Within GGA-PBE, rhombohedral LaGaO3 is found to have a G_Hill of 75.33 GPa, a modulus of elasticity (Hill average) of 195.5 GPa, a second-order elastic constant C11 of 278.7 GPa, a second-order elastic constant C12 of 124.8 GPa, a second-order elastic constant C13 of 90.50 GPa and a second-order elastic constant C33 of 279.4 GPa.
A sheet of Bi2Te2S (R3m) (3 layers) was studied in GGA-PBEsol (remark: doubtful: the gap is so narrow that the bands may be crossed or inverted), where its computed Eg equals 0.04 eV. Experimentally, bulk Bi2Te2S (R-3m) has a band gap of 0.22 eV (polycrystal, from the Seebeck coefficient against temperature).
Zn5S4Te (I-4m2) was studied in SevenNet-l3i5 (machine-learned potential), where its G_Hill equals 23.82 GPa, its modulus of elasticity (Hill average) equals 63.56 GPa, its second-order elastic constant C11 equals 99.70 GPa, its second-order elastic constant C12 equals 35.64 GPa, its second-order elastic constant C13 equals 54.47 GPa and its second-order elastic constant C33 equals 87.71 GPa.
Within PET-OMat-S (machine-learned potential), the zinc aluminum chromium sulfide Zn2Al3CrS8 (R-3m) is found to have a G_Hill of 41.73 GPa, a modulus of elasticity (Hill average) of 107.8 GPa, a highest phonon frequency at q = 0 for the cell used in the calculation of 421.5 1/cm, a ΔH_mix relative to ZnCr2S4 (I41/amd) and ZnAl2S4 (I41/amd) of -1.828 meV/atom, a Voigt-Reuss-Hill Poisson ratio ν_VRH of 0.291 and an isotropic aggregate VP of 6.470 km/s.
Within optB88-vdW, a thin (001)-oriented layer of MoPt2 intermetallic (around 12 angstroms thick, outermost platinum swapped out for palladium) is found to have a computed Eg of 0.00 eV.
Within GGA-PBE, the (001) surface of Sn2GeSi (C2/m) (7.5 Å film, hydrogen-capped) is found to have a z_max − z_min of the non-H nuclei in the slab of 5.700 angstrom and a minimum interatomic distance excluding H atoms of 2.469 angstrom.
Si substituting for Al (5-fold site) in BaAl4 (I4/mmm) (1 in 20) was studied in PET-MAD-S 1.6 (machine-learned potential), where its substitutional energy equals -0.11 eV.
A thin (100)-oriented layer of K2Au3 intermetallic (around 7 angstroms thick, outermost gold swapped out for copper) was studied in GGA-PBEsol, where its average nearest-neighbor distance equals 2.805 angstrom, its distance between the outermost atomic planes equals 5.191 angstrom and its distance from a substituent to the closest unsubstituted atom of the slab equals 2.516 angstrom.
Within GGA-PBE, the (001) surface of pyrite FeS2 (Pa-3) (7.9 Å film) (remark: doubtful: it includes the strain energy of another functional's geometry) is found to have a surface energy σ of 1.12 J m⁻².
The (100) surface of Sc2S2Se (I-4m2) (t_film = 3.8 Å) was studied in DFT-LDA, where its electron affinity equals 4.66 eV.
Within vdW-DF, Al substituting for Pb in PbCdI4 (R-3m) (1 in 4) (remark: doubtful) is found to have a total magnetization of the cell of 1 μB and a highest spin moment of any atom of 0.385 μB.
The (11-20) surface of ordered Mg0.5Zn0.5S0.5Se0.5 (P3m1) (t_film = 6.1 Å) was studied in GGA-PBE, where its electron affinity equals 3.43 eV.